Simulation summary

Compound & Space group & Functional & Remark & Result & lab value \\
\hline
IrLaGe & I4$_1$md, No. 109 & r²SCAN with spin-orbit coupling & - & r2SCAN mean spin splitting at E$_F$ 141 meV & - \\
chalcopyrite AlAgSe$_2$ & - & a fit to the RPA's screening (on r²SCAN's bands) & - & reciprocal screening length 1.21 Å⁻¹ & - \\
OsRuLu$_4$ & P4/mmm, No. 123 & PBEsol with the coupling to phonons & - & linear specific heat coefficient 6.27 mJ/(mol K²) & - \\
PtNaCsP$_2$ & Cmcm, No. 63 & r²SCAN+rVV10 & - & frequency of the softest optical mode at the Brillouin-zone center 55 cm-1; maximum phonon frequency ω$_{max}$ at Γ (with NAC) 512 cm-1 & - \\
Mo$_3$ZnMgN$_5$ & P3m1, No. 156 & DFT (r2SCAN) & - & mass per unit volume 7.58 g/cm³; E$_{compound}$ − E$_{competing}$ phases 52 meV per atom; cohesive energy 5.07 eV/atom; electronic density of states at the Fermi level N(E$_F$) 0.19 per eV per atom & - \\
MgLi$_2$GeO$_4$ & C2/m, No. 12 & DFT-PBEsol & - & net spin moment 0.00 μB per atom & - \\
half-Heusler PdMgSb & - & DFT-PBEsol & - & cell volume per atom 20.5 Å3/atom & - \\
LaOI & R-3m, No. 166 & hybrid DFT (HSE06) & - & calculated band gap E$_g$ 3.34 eV & LaOI (P4/nmm): optical gap = 4.82 eV (powder, diffuse reflectance edge) \\
Mg$_4$Li$_2$O$_5$ & R-3m, No. 166 & hybrid DFT (HSE06) & - & formation enthalpy -2.43 eV/atom & - \\
CdAgKAs$_4$ & I-4m2, No. 119 & DFT (r2SCAN) & - & net spin moment 0.00 μB per atom & - \\
PtScSi & Pnma, No. 62 & DFT (r2SCAN) & - & cell volume per atom 16.6 Å3/atom & - \\
Tc2O7 & Pbca & r²SCAN+rVV10 & - & formation enthalpy -1.39 eV/atom & formation enthalpy = -266 kcal/mol, or -1.28 eV/atom (298 K) \\
Li2NbS3 & P-1 & DFT (r2SCAN) & - & cell volume per atom 16.9 Å3/atom & - \\
NbNi5Ga4 & P63/mmc & DFT (r2SCAN) & - & formation enthalpy -0.37 eV/atom & - \\
KTaB$_2$O$_6$ & R-3, No. 148 & hybrid DFT (HSE06) & - & calculated lowest direct bandgap 5.15 eV; calculated SOC-corrected band gap 5.12 eV & - \\
scheelite-type TcRbO$_4$ & I4$_1$/a, No. 88 & DD-r²SCANH with spin-orbit coupling & - & E$_g$^dir − E$_g$ (DD-r2SCANH) 0.00 eV & - \\
YSbSiO6 & P312 & DFT (r2SCAN) & - & net spin moment 0.00 μB per atom & - \\
Sn$_3$In$_5$ & Cmcm, No. 63 & DFT (r2SCAN) & - & formation enthalpy 0.04 eV/atom & - \\
Cd$_4$PI$_5$ & Pmm2, No. 25 & r²SCAN+rVV10 & - & formation enthalpy -0.55 eV/atom & - \\
Hg3SiS2F6 & P-3m1 & hybrid DFT (HSE06) & - & calculated band gap E$_g$ 4.45 eV & - \\
LiSmSe₂ & P3m1, no. 156 & hybrid DFT (HSE06) & 4f levels left out & calculated lowest direct bandgap 3.42 eV & - \\
ZnMoO$_4$·H$_2$O & P-1, No. 2 & DFT-PBEsol & - & formation enthalpy -1.58 eV/atom & - \\
PdSr$_3$Ba & Pm-3m, No. 221 & DFT (r2SCAN) & - & width of the transparency window above the lowest plasmon 0.00 eV; hyperbolic bandwidth 0.00 eV; chroma C* 18; CIELAB L* 81; a* (redness/greenness) -10; b* 15 & - \\
RaAc2Te3S3 & Pmmn & rev-vdW-DF2 & - & mass per unit volume 7.08 g/cm³; electronic density of states at the Fermi level N(E$_F$) 0.17 per eV per atom & - \\
GeNbS$_4$ & Amm2, No. 38 & DFT (r2SCAN) & - & mass per unit volume 3.45 g/cm³; E$_{compound}$ − E$_{competing}$ phases 30 meV per atom; cohesive energy 4.47 eV/atom; electronic density of states at the Fermi level N(E$_F$) 0.14 per eV per atom & - \\
Sr3GeO & Pnma & r²SCAN+rVV10 & - & frequency of the softest optical mode at the Brillouin-zone center 34 cm-1; maximum phonon frequency ω$_{max}$ at Γ (with NAC) 371 cm-1 & - \\
Ir$_2$SrBP & I4mm, No. 107 & r²SCAN+rVV10 & - & mass per unit volume 10.04 g/cm³; E$_{compound}$ − E$_{competing}$ phases 82 meV per atom; cohesive energy 6.18 eV/atom; electronic density of states at the Fermi level N(E$_F$) 0.23 per eV per atom & - \\
Y2InTe6 & I4/mmm & vdW-DF-cx & - & mass per unit volume 6.36 g/cm³; E$_{compound}$ − E$_{competing}$ phases 77 meV per atom; electronic density of states at the Fermi level N(E$_F$) 0.18 per eV per atom & - \\
TcMo$_2$W & Fm-3m, No. 225 & DFT (r2SCAN) & - & net spin moment 0.00 μB per atom & - \\
K2AuSb & Cmcm & r²SCAN+rVV10 & - & calculated band gap E$_g$ 1.19 eV & - \\
W$_2$TiB$_4$ & Immm, No. 71 & DFT-PBEsol & - & calculated band gap E$_g$ 0.00 eV & - \\
RhNiBa$_2$F & R3m, No. 160 & r²SCAN+rVV10 & - & net spin moment 0.00 μB per atom & - \\